Simulation summary

Calculations on a (110)-oriented surface of Ru-Fe-Ni compound RuFe₂Ni in P4/mmm, no. 123 (4.2 Å slab) with LDA (VWN) (remark: doubtful: it includes the strain energy of another functional's geometry) yield a specific surface energy of 2.6 J m-2. Calculations on a sheet of CuSbPCl in P3m1, no. 156 (layer count 4) with DFT (LDA) (remark: doubtful) yield a WF of 6.4 eV. Calculations on S(I) in matlockite-type BaFI (sublattice concentration 1/8) with HSE06@PBE yield a computed largest energy gap near the Fermi level of 3.124 eV, a computed HOMO-LUMO gap of 1.803 eV, a total spin moment m_s of the cell of 1 Bohr magnetons and a largest on-site spin moment of 0.439 Bohr magnetons. With DFT-PBEsol, we obtain for the (010) surface of Ba2Bi2O2Se3 in C2/m (6.2 Å film) a specific surface energy of 0.8 J m-2. With DFT-PBEsol, we obtain for Pb2PF in R-3m (remark: doubtful: it includes the strain energy of another functional's geometry) an enthalpy of formation of -0.8 eV/atom. With DFT (LDA), we obtain for a sheet of WMoSe₂Te₂ in Pm, no. 6 (layer count 2) (remark: doubtful) a valence band maximum below the vacuum level of 5.1 eV. With PET-OMAD-S+D3(BJ) (machine-learned potential), we obtain for the (0001) surface of β-Ge3N4 in P63/m (4.7 Å film) a specific surface energy of 2.5 J m-2. With SevenNet-0+D3(BJ) (machine-learned potential), we obtain for alpha-LiAlO2 in R-3m a V/N of 8 Å³ per atom. Measurements on LiAlO2 (P41212) find a volume of 10.43 Å³/atom (345 K, diffraction). Calculations on the (001) surface of NiO in Fm-3m (4.1 Å film) with DFT-r2SCAN (remark: not the ground state; doubtful: it includes the strain energy of another functional's geometry) yield a specific surface energy of 0.7 J m-2. Calculations on a sheet of W2S3Se in Cm (2 layers) with PBE+D3(BJ) yield a computed minimum direct band gap of 1.612 eV. Calculations on a neutral Ge vacancy (site 4 of 5) in SnSi4Ge5 in Cm (30-atom cell, from the pure elements) with PW91 (remark: doubtful: it includes the strain energy of another functional's geometry) yield a defect formation energy of 2.3 eV. Calculations on HfGe₂Si₃N₈ in Cm, no. 8 with DFT-PBE (remark: doubtful: it includes the strain energy of another functional's geometry) yield an E_mix (ref. Ge₃Si₃N₈ and Hf₃Si₃N₈, both Imm2) of 74.29 meV per atom. With DFT-PBE, we obtain for Si(Al) (site 2 of 3) in Ni-Al compound Ni₂Al₅ in R3̄m, no. 166 (sublattice concentration 1/20) an electronic density of states near the Fermi level (within about 0.4 eV) of 0.385 states/eV per atom. With PBE+D3(BJ), we obtain for neutral V(S) (site 5 of 7) in TaW₃S₇Se in P3m1, no. 156 (36-atom cell, μ_i = μ_i(pure element)) a defect formation energy of 3.7 eV. Calculations on SrCa2AsBr3 in P4/mmm with HSE06@PBE yield a computed energy band gap of 2.3 eV. With DFT-PBEsol, we obtain for the (001) surface of Mn in Fm-3m (13.8 Å film) (remark: doubtful) a WF of 4.8 eV. Experiment gives Mn (I-43m) a work function of 3.9 eV. With DFT-PBEsol, we obtain for a (110)-oriented surface of Ni-Cu-Al compound NiCuAl₂ in P4/mmm, no. 123 (6.2 Å slab) (remark: doubtful: it includes the strain energy of another functional's geometry) a specific surface energy of 1.5 J m-2. Calculations on neutral V(Cu) (site 3 of 4) in indium copper oxide InCu₇O₄ in C2/m, no. 12 (24-atom cell, μ_i = μ_i(pure element)) with DFT (LDA) (remark: doubtful: it includes the strain energy of another functional's geometry) yield a defect formation energy of 0.7 eV. Calculations on a (112̄0)-oriented surface of cobalt nickel silicide Co₂NiSi₆ in P3̄m1, no. 164 (3.8 Å slab) with DFT-r2SCAN yield a WF of 4.8 eV. Calculations on a sheet of TaNbCS₂ with DFT-r2SCAN yield a WF of 5.7 eV. With DFT-PBE, we obtain for neutral V(Sr) in B1 SrTe (in the tellurium-rich limit, using a cell of 32 atoms) (remark: doubtful) a defect formation energy of 2.1 eV. Calculations on Nb2W2Se5Te3 in P3m1 with DFT-r2SCAN yield an electronic density of states near the Fermi level (within about 0.4 eV) of 0.408 states/eV per atom. With PET-OMAD-S (machine-learned potential), we obtain for the (112̄0) Pb₄SnSeTe₄ surface in R3m, no. 160 (4.5 Å slab) a specific surface energy of 0.2 J m-2. Calculations on the (010) TiSiO₄ surface in Cmmm, no. 65 (9.5 Å slab) with rigid-ion Morse (force field) yield a specific surface energy of 1.8 J m-2. With DFT-PBE, we obtain for a neutral P interstitial in wurtzite AlP in P63mc (36-atom cell, Al-rich) (remark: doubtful: it includes the strain energy of another functional's geometry) a defect formation energy of 4.4 eV. With DFT-r2SCAN, we obtain for In2Al2Ga4As5N3 in Pm a V/N of 19 Å³ per atom. Calculations on a (101)-oriented surface of nickel sulfide NiS in P4₂/mmc, no. 131 (8.5 Å slab) with DFT-HSE06 yield a computed energy band gap of 1.5 eV. Experimentally, bulk NiS (hexagonal NiAs-type, low-temperature phase, P63/mmc) has a band gap of 0.15 eV (single crystal, optical reflectivity). Calculations on the tantalum niobium carbide Ta₂NbC₃ in P3̄m1, no. 164 with DFT-PBEsol yield an enthalpy of formation of -0.7 eV/atom. Calculations on the titanium niobium carbide TiNbC in P3m1, no. 156 with DFT-PBEsol yield an electronic density of states near the Fermi level (within about 0.4 eV) of 0.781 states/eV per atom. With AM05, we obtain for a (001)-oriented surface of zirconium tantalum carbide ZrTa₂C₃ in Immm, no. 71 (19.3 Å slab) an electronic density of states near the Fermi level (within about 0.2 eV) of 0.297 states/eV per atom. Calculations on a (110)-oriented surface of Ru-Ir compound RuIr in P4/mmm, no. 123 (3.8 Å slab) with DFT-PBE yield a WF of 5.3 eV. With DFT-HSE06, we obtain for a (112̄0)-oriented surface of indium gallium aluminum arsenide InGaAlAs₃ in P3m1, no. 156 (6.2 Å slab) a computed minimum direct band gap of 1.276 eV.